1. Pb$_2$MgS$_3$ [P$\bar{3}$m1]: DFT (LDA) effective mass of electrons 0.27 m₀
2. Ruddlesden-Popper Sr2TiO4 [I4/mmm], +2.25% shear strain between [001] and [110]: DSH calculated VBM–CBM gap 4.69 eV; vs measured: unstrained Sr2TiO4 (I4/mmm): band gap 3.5 eV (powder, UV-Vis against BaSO4)
3. Ta$_3$TiW$_4$ [P4/mmm]: WC density of states N(E) averaged over approximately E$_F$ ± 0.2 eV 0.975 states/eV per atom
4. Mg$_6$IrRh$_2$Cu$_3$ [C2/m], at 3 GPa: DFT-PBEsol density of states N(E) averaged over approximately E$_F$ ± 0.4 eV 0.329 states/eV per atom
5. TiMoSiC$_3$ [P3m1]: LAK (remark: doubtful: it includes the strain energy of another functional's geometry) formation energy 0.03 eV atom⁻¹
6. CSi$_{11}$ [P3m1]: GFN1-xTB (tight binding) density of states N(E) averaged over approximately E$_F$ ± 0.4 eV 0.097 states/eV per atom
7. Ti$_2$PdAu [Fm$\bar{3}$m], on the lattice of Sc2PdAu: HSE12s density of states N(E) averaged over approximately E$_F$ ± 0.2 eV 0.437 states/eV per atom, spin polarization near the Fermi level -19.06 %, max. atomic spin moment m$_s$ 1.377 Bohr magnetons
8. GaAlN$_2$ [P4/mmm], at 6 GPa: DFT-r2SCAN (remark: without LO-TO splitting) top zone-centre optical mode 697 cm⁻¹